{"formula": "InAlGaP2Sb", "sg": "#8", "xc": "HSE06", "remark": "doubtful: the gap is so narrow that the bands may be inverted", "CBM effective mass [m₀]": 0.11}
{"formula": "Ba2SrMgS4", "sg": "#65", "xc": "PET-OMat-S (machine-learned potential)", "cell volume per atom [Å3/atom]": 29.2}
{"formula": "Mg2Ti2Zr", "sg": "#139", "xc": "r2SCAN", "cell volume per atom [Å3/atom]": 20.4}
{"formula": "FeRh3Al2", "sg": "P4/mmm", "case": "+1.5% uniaxial strain along [100]", "xc": "PBEsol", "remark": "without LO-TO splitting", "highest-frequency Γ mode without LO–TO splitting [1/cm]": 378}
{"formula": "Zr2Nb2CN3", "sg": "#65", "xc": "PBEsol+SOC", "remark": "doubtful: it includes the strain energy of another functional's geometry", "enthalpy of formation [eV atom⁻¹]": -1.33}
{"formula": "In2GaAlSb4", "sg": "#38", "xc": "r2SCAN", "remark": "doubtful: the gap is so narrow that the bands may be inverted", "CBM effective mass [m₀]": 0.03}
{"formula": "ZrRhPdAu", "sg": "Pmmm", "case": "-1.6% uniaxial strain along [010]", "xc": "LDA", "computed electronic band gap [eV]": 0.00}
{"formula": "B6P2AsSb3", "sg": "P3m1", "xc": "HSE06", "remark": "doubtful: it includes the strain energy of another functional's geometry", "enthalpy of formation [eV atom⁻¹]": 0.10}
{"formula": "Zr2NbCo2", "sg": "#71", "xc": "optPBE-vdW", "enthalpy of formation [eV atom⁻¹]": -0.28}
{"formula": "Al2AsSb", "sg": "#25", "xc": "r2SCAN", "a-axis length [Å]": 4.192, "cell length b [Å]": 12.64, "cell parameter along the c axis [Å]": 5.900, "volumetric mass density [g cm⁻³]": 3.995, "average distance from each atom to its closest neighbor [Å]": 2.526}
{"formula": "CsRb5Au2Br4", "sg": "C2/m", "case": "-1.5% biaxial strain in the (001) plane, other dimensions held", "xc": "GW (G0W0 from r²SCAN)", "computed electronic band gap [eV]": 5.48}
{"formula": "WNi3", "sg": "#194", "xc": "MACE-MPA-0 (machine-learned potential)", "lowest zone-center optical phonon frequency (negative if imaginary) [1/cm]": 79.81}
{"formula": "SrZnPt2Sn", "sg": "#119", "xc": "PET-MAD-S 1.6 (machine-learned potential)", "K0 [GPa]": 93}
{"formula": "LiScNiSi", "sg": "#216", "xc": "PBEsol", "cell volume per atom [Å3/atom]": 12.9}
{"formula": "B5P2As2Sb", "sg": "#160", "xc": "PBEsol", "remark": "doubtful: the gap is so narrow that the bands may be inverted", "CBM effective mass [m₀]": 0.31}
{"formula": "Ga2AlB2N5", "sg": "#44", "xc": "r²SCAN+rVV10", "d_max from Al to its first coordination shell [Å]": 1.878}
{"formula": "CaTlSbBr3Cl3", "sg": "#1", "xc": "PBEsol", "cell volume per atom [Å3/atom]": 33.6}
{"formula": "SrCu2Ga", "sg": "C2/m", "xc": "HISS", "remark": "doubtful", "DOS within ~0.4 eV of EF [states/eV per atom]": 0.409}
{"formula": "CaCuCN", "sg": "#129", "xc": "LDA", "DOS within ~0.2 eV of EF [states/eV per atom]": 0.361}
{"formula": "CaO4Br2", "sg": "Ccce", "xc": "r²SCAN+D3(BJ)", "remark": "without LO-TO splitting", "highest-frequency Γ mode without LO–TO splitting [1/cm]": 753}
{"formula": "Ag3Si", "sg": "#25", "xc": "HISS", "DOS within ~0.2 eV of EF [states/eV per atom]": 0.224, "avg. Fermi velocity vF [10⁵ m/s]": 11.61}
{"formula": "MgZr6Al", "sg": "#123", "xc": "PBEsol", "cell volume per atom [Å3/atom]": 20.9}
{"formula": "Ca3SSe2", "sg": "#164", "case": "at p = 0.5 GPa", "xc": "PBEsol", "remark": "without LO-TO splitting", "highest-frequency Γ mode without LO–TO splitting [1/cm]": 288}
{"formula": "hcp Ni", "sg": "P63/mmc", "xc": "r2SCAN", "lowest zone-center optical phonon frequency (negative if imaginary) [1/cm]": 109.6}
{"formula": "PdNi2Ge4", "sg": "#166", "xc": "PBEsol", "remark": "without LO-TO splitting", "highest-frequency Γ mode without LO–TO splitting [1/cm]": 268}
{"formula": "CaLa2Ru", "sg": "#166", "xc": "HSE06", "Debye temperature derived from elastic moduli [K]": 155.2}
{"formula": "Y2PtAu", "sg": "#123", "case": "at the lattice parameters of Ca2PtAu", "xc": "r2SCAN", "direction-averaged ωp [eV]": 6.295, "Drude plasma frequency for light polarized in the basal plane [eV]": 6.366, "Drude plasma energy ħω_p along the c axis [eV]": 6.151, "bulk resistivity × MFP, directional mean [10⁻¹⁶ Ω m²]": 9.319, "ρλ figure of merit for basal-plane transport [10⁻¹⁶ Ω m²]": 9.018, "out-of-plane (c-axis) ρλ product [10⁻¹⁶ Ω m²]": 9.988}
{"formula": "Cs4ZnSb2", "sg": "#166", "xc": "PBEsol", "remark": "doubtful", "static εr": 8.7}
{"formula": "TiCoMo", "sg": "#74", "xc": "HSE06", "computed electronic band gap [eV]": 0.00}
{"formula": "ScAuAg", "sg": "#107", "case": "-2% [110] uniaxial strain", "xc": "HSE06", "computed electronic band gap [eV]": 0.00}
{"formula": "TiFeCoSi", "sg": "#216", "case": "at the lattice parameters of CrFeCoSi", "xc": "PBEsol+SOC", "total magnetic moment per atom [μ_B/atom]": 0.25, "measured": "unstrained TiFeCoSi (F-43m): saturation moment per atom 0.3108 μB (magnetometry)"}
{"formula": "Y2SnN", "sg": "#166", "xc": "r2SCAN", "enthalpy of formation [eV atom⁻¹]": -1.32}